Simulation summary

We ran hybrid DFT (HSE06) on Tl₂BaSe₂O₈ in R3̄m and found that its average volume per atom is 17.8 Å3/atom.
We ran DFT (r2SCAN) on Cd₄Pb₆Se₄TeS₅ in Pm (-3% uniaxial strain parallel to [100]) and found that its average volume per atom is 25.7 Å3/atom.
We ran DFT (r2SCAN) on B19 PtV and found that its average volume per atom is 14.1 Å3/atom. As measured, PtV (P4/mmm) has a volume of 14.08 Å³/atom (diffraction).
We ran DFT (r2SCAN) on nickel monoaluminide in R3̄m and found that its average volume per atom is 12.2 Å3/atom. In experiments on NiAl (Pm-3m), the volume is 11.96 Å³/atom (diffraction).
When Fe₃CrTe₄ in P4̄3m is calculated with DFT-PBEsol, the average volume per atom is 22.6 Å3/atom.
When AlCuAu₂Te₄ in Fmm2 is calculated with PET-OMat-S (machine-learned potential), the average volume per atom is 29.3 Å3/atom.
When CoIr₄Ru₃ in Amm2 (-1.5% uniaxial strain parallel to [100]) is calculated with DFT-PBEsol, the average volume per atom is 13.2 Å3/atom.
When Sn₃Se₄ in Pbam is calculated with DFT-PBEsol, the average volume per atom is 27.4 Å3/atom.
We ran hybrid DFT (HSE06) on NaLiSc2S4 in P3m1 and found that its average volume per atom is 19.2 Å3/atom.
When TaPt2Se3Te3 in P3m1 is calculated with rev-vdW-DF2, the average volume per atom is 24.2 Å3/atom.
We ran DFT (r2SCAN) on Ba₂Pt₂Au₂BiAsSn₂ in Pm and found that its average volume per atom is 24.9 Å3/atom.
When PtNa₂S₂ in Immm (+1.6% uniaxial strain parallel to [010]) is calculated with DFT (r2SCAN), the average volume per atom is 20.0 Å3/atom.
When In2GaSe2S in P3m1 (at 1.5 GPa) is calculated with r2SCAN+D3(BJ), the average volume per atom is 25.5 Å3/atom.
We ran MACE-MPA-0 (machine-learned potential) on RuVHf₂ in P4/mmm (remark: not the ground state) and found that its average volume per atom is 17.6 Å3/atom.
When InCu₆Pt in P6̄m2 is calculated with DFT-PBEsol, the average volume per atom is 12.9 Å3/atom.
When C₉Si₇ in P3m1 is calculated with DFT-PBEsol, the average volume per atom is 10.0 Å3/atom.
When Hf2Zr2Se7Te in Cm is calculated with rVV10, the average volume per atom is 26.7 Å3/atom.
When HfSn2 in Cmcm is calculated with MACE-MPA-0 (machine-learned potential), the average volume per atom is 22.6 Å3/atom.
We ran DFT-PBEsol on AlGaZn₄O₇ in P6₃/mmc and found that its average volume per atom is 10.9 Å3/atom.
When body-centered cubic silver is calculated with EAM (force field), the average volume per atom is 17.7 Å3/atom. Experiment gives Ag (Fm-3m) a volume of 17.06 Å³/atom (diffraction).
We ran DFT (LDA) on AgYBa₂O₄ in P4/mmm (at 10 GPa) and found that its average volume per atom is 17.4 Å3/atom.
We ran CHGNet 0.3.0 (machine-learned potential) on manganese(II) fluoride in I4/mmm and found that its average volume per atom is 12.1 Å3/atom. In experiments on MnF2 (P42/mnm), the volume is 13.11 Å³/atom (diffraction).
When PtNi₃Mn in I4mm is calculated with DFT-PBEsol (remark: not the ground state), the average volume per atom is 11.7 Å3/atom.
When AlPd₂Y in P6₃/mmc (+2% (0001) biaxial strain) is calculated with hybrid DFT (HSE06), the average volume per atom is 19.2 Å3/atom.
We ran GFN1-xTB (tight binding) on Al₇InAs₇P in Cm and found that its average volume per atom is 22.1 Å3/atom.
We ran HISS on V6AlSn in Pm-3 and found that its average volume per atom is 13.9 Å3/atom.
We ran DFT (r2SCAN) on CuV in P4/mmm and found that its average volume per atom is 12.3 Å3/atom.
When Pt4AuNi5 in P4/mmm (no spin) is calculated with DFT (r2SCAN), the average volume per atom is 13.1 Å3/atom.
When Ni7Cu2 in P-31m (at 4 GPa) is calculated with hybrid DFT (HSE06) (remark: doubtful: the cells may be in different spin or electronic states, so their differences needn't come from the stated change), the average volume per atom is 11.0 Å3/atom.
When Rh₆Nb₄Ta₃ in R3̄m is calculated with DFT-PBEsol, the average volume per atom is 15.8 Å3/atom.
When SnHgCu₄ in C2/m is calculated with PET-MAD-S 1.6 (machine-learned potential), the average volume per atom is 14.9 Å3/atom.
We ran DFT (r2SCAN) on NiRu₄ in Immm and found that its average volume per atom is 13.1 Å3/atom.